Calculated properties

Within DFT (PBE), N incorporated on the O sublattice (N(O)) (site 3 of 5) in Zn2VAsO7 in Cm (1 in 21) is found to have a net μ_spin per cell of 1 μB and a maximum local spin moment of 0.843 μB. Within DFT (PBEsol), Sn incorporated on the Ga sublattice (SnGa) (site 2 of 2) in ScGa2AlO6 in R3 (1 in 8) is found to have a cell parameter a of 5.093 Å, a lattice constant c of 13.56 Å, an average distance from the dopant site to its 6 nearest neighbors of 2.176 Å and a lattice volume change on a per-atom basis of 3.201 %. Within LAK, CdSnO3 (cadmium metastannate) in C2/m (remark: doubtful: it includes the strain energy of another functional's geometry) is found to have an enthalpy of formation of -1.70 eV atom⁻¹. PbCaTa2O6 in I-42m was studied in DFT (PBEsol), where its density of states within about 0.4 eV of the Fermi energy equals 0.341 states/eV per atom. NbMoV8Si6 in I-42m was studied in r2SCAN meta-GGA, where its theoretical E_g equals 0.00 eV. NaBiS2 (sodium bismuth sulfide) in R-3m was studied in r2SCAN meta-GGA, where its theoretical E_g equals 1.82 eV. Experiment gives NaBiS2 (alloy, Fm-3m) a band gap of 1.4 eV (nanostructure, optical absorption). An atomically thin sheet of PbSe (lead selenide) in Cmcm (3 layers) was studied in rev-vdW-DF2, where its electron affinity (EA) equals 3.68 eV. As measured, PbSe (Fm-3m) has an electron affinity of 4.2 eV. The (1 0 1) facet of Bi2O2Se (bismuth oxyselenide) in I4/mmm (3.7 Å film) was studied in DFT-LDA, where its surface energy per unit area equals 0.54 J/m2. Within PW91, Ni12AlGaSi2 in I4/mmm (remark: doubtful: it includes the strain energy of another functional's geometry) is found to have an E_mix (ref. Ni6GaSi and Ni6AlSi, both P4/mmm) of 1.057 meV per atom. The (0 0 1) facet of RuS2 (ruthenium disulfide) in Pnnm (14.4 Å film) was studied in r2SCAN meta-GGA, where its electron affinity (EA) equals 4.70 eV. Au incorporated on the Ni sublattice (AuNi) in NiCoSi4 in R-3m (1 in 4) was studied in DFT (PBE), where its cell parameter a equals 3.854 Å, its lattice constant c equals 18.97 Å, its average distance from the dopant site to its 8 nearest neighbors equals 2.518 Å and its lattice volume change on a per-atom basis equals 4.394 %. Within DFT (PBE), an atomically thin sheet of β-hafnium nitride bromide (1 layer) is found to have a theoretical minimum direct energy gap of 2.418 eV.